DFT results

Compound & Space group & Method & Calculated band gap [eV] & experiment \\
\hline
K2PdBi2 intermetallic & Cmmm & DFT (r2SCAN) & 0.0 & - \\
K2PdCl4 & P4/mmm & DD-r²SCANH with spin-orbit coupling & 5.1 & optical gap 1.83 eV (single crystal, 8 K, optical absorption) \\
monoclinic CoSb2 & P2_1/c & hybrid DFT (HSE06) & 0.0 & band gap 0.17 eV (thermal gap) \\
MgIrSb (magnesium iridium antimonide) & F-43m & DFT (PBE) & 0.0 & - \\
Hf2BrCl5 & Amm2 & hybrid DFT (HSE06) & 0.8 & - \\
Zn2Mn3O8 (zinc manganese oxide) & R-3m & hybrid DFT (HSE06) & 2.7 & - \\
Li10Be2O7 (lithium beryllium oxide) & P-1 & DFT (PBE) & 5.2 & - \\
alpha-CdSO4 & Pmn21 & hybrid DFT (HSE06) & 5.2 & - \\
KCaAs (potassium calcium arsenide) & P-6m2 & HSEsol & 0.7 & - \\
Ag3SI & R3 & HSE06+D3 & 1.6 & Ag3SI (β, Pm-3m): optical gap 1.11 eV (298 K, annealed, photoacoustic spectroscopy) \\
CsCdBr3 (cesium cadmium bromide) & Pnma & HSEsol & 4.2 & CsCdBr3 (P63/mmc): optical gap 4.1 eV (experimental value quoted from earlier work) \\
CsBiTe2 (cesium bismuth telluride) & R-3m & HSE06 with spin-orbit coupling & 0.8 & - \\
CsKMgPb intermetallic & P4/nmm & DFT (r2SCAN) & 0.0 & - \\
La2LuAlO6 (lanthanum lutetium aluminum oxide) & C2/m & hybrid DFT (HSE06) & 5.3 & - \\
RbPO3 & P2_1/c & hybrid DFT (HSE06) & 7.2 & - \\
Cs2PbF6 (cesium lead fluoride) & P-3m1 & hybrid DFT (HSE06) & 5.8 & - \\
Na2TiS3 (sodium titanium sulfide) & C2/m & DFT (PBE) & 1.1 & - \\
K6LaSb3 (potassium lanthanum antimonide) & Cmc2_1 & hybrid DFT (HSE06) & 1.1 & - \\
Ra(N3)2 & P2_1/m & hybrid DFT (HSE06) & 5.2 & - \\
Rb2AuGaCl6 (rubidium gold gallium chloride) & Fm-3m & r²SCAN+rVV10 & 0.0 & - \\
CsTaSe3 & Pna21 & hybrid DFT (HSE06) & 0.5 & - \\
Sb2OS2 & Pccn & hybrid DFT (HSE06) & 2.3 & - \\
Mn7S2Cl10 & P-3m1 & r²SCAN+U+rVV10 & 3.3 & - \\
CuHCl2F & Pnma & DFT (r2SCAN) & 0.9 & - \\